Simulation summary

hexagonal GaInS2 (space group #187), +3% uniaxial strain parallel to [0001] | HSE06@PBE | calculated Eg (direct) 2.020 eV
monoclinic CdO8W2Zn (space group #3), ε_biax = -2% in the (001) plane | PBE0@PBE | calculated Eg (direct) 5.401 eV
monoclinic HfSe4Sn (space group #8) | r²SCAN (remark: doubtful: the gap is so narrow that the bands may be crossed or inverted) | calculated Eg (direct) 0.420 eV
orthorhombic boron nitride (space group #42) | r2SCAN+rVV10 | calculated Eg (direct) 5.179 eV [measured: BN (hexagonal (h-BN), P63/mmc): smallest direct gap 6.4 eV (film, 300 K, photocurrent spectroscopy)]
monoclinic Ge4SSe3 (space group #6) | GW (G0W0 from PBEsol) | calculated Eg (direct) 1.295 eV
tetragonal O6Pb2SnZr (space group #99) | HSE | calculated Eg (direct) 3.687 eV
monoclinic Cl8ScTa (space group #3) | PBE+D3(BJ) | calculated Eg (direct) 2.096 eV
cubic perovskite lead metastannate (space group #221), in the BaSnO3 lattice | GGA-PBE | calculated Eg (direct) 1.506 eV [measured: unstrained PbSnO3 (Fd-3m): band gap 2.8 eV (powder, UV-vis diffuse reflectance)]
cubic Ge3Si5 (space group #215), pressurized to 2 GPa | GW (G0W0 from PBE) | calculated Eg (direct) 0.873 eV
trigonal MoS6W2 (space group #156), biaxially strained by +3% in the (0001) plane, cell otherwise fixed | r²SCAN | calculated Eg (direct) 1.270 eV
trigonal CdS2Zn (space group #156), ε_biax = -2.4% in the (0001) plane | mBJ | calculated Eg (direct) 2.799 eV
trigonal AlInN2 (space group #156) | WC | calculated Eg (direct) 0.270 eV [measured: Al0.5In0.5N (alloy, wurtzite, P63mc): optical gap 2.56 eV (film, sputtered on sapphire, degenerate n-type 10^20-10^21 cm-3, Burstein-Moss shifted)]